First-principles data

Measurements on LiO3 (Imm2) find a = 3.053, b = 4.931, c = 5.197 Å (diffraction, on the paper's own axes). r²SCAN gives LiO3 in Imm2 a cell parameter a of 2.723 Å, a b of 4.982 Å, a lattice constant c of 5.449 Å, a density of 2.468 g cm⁻³, a mean distance to the closest neighbouring atom of 1.538 Å and a minimum first-shell coordination distance d_min of Li of 2.097 Å.
r²SCAN gives WScF6 in Fm-3m a cell parameter a of 8.119 Å, a density of 4.254 g cm⁻³ and a mean distance to the closest neighbouring atom of 2.026 Å.
As measured, Na5NpO6 (C2/m) has a = 5.829, b = 9.996, c = 5.758 Å (298 K, powder X-ray diffraction, on the paper's own axes). r²SCAN predicts that Na5NpO6 in C2/m (+2.25% biaxial strain in the (100) plane) has a cell parameter a of 5.743 Å, a b of 10.16 Å, a lattice constant c of 5.841 Å, a density of 4.673 g cm⁻³, a mean distance to the closest neighbouring atom of 2.177 Å and a minimum first-shell coordination distance d_min of O of 1.998 Å.
Experimentally, InNi3 (Ni3Sn type, P63/mmc) at ambient pressure has a = 5.32 Å. r²SCAN predicts that D019 InNi3 (at p = 16 GPa) has a cell parameter a of 5.142 Å, a lattice constant c of 4.092 Å, a density of 10.31 g cm⁻³, a mean distance to the closest neighbouring atom of 2.467 Å, a minimum first-shell coordination distance d_min of Ni of 2.432 Å and a longest Ni bond length in the first coordination shell of 2.711 Å.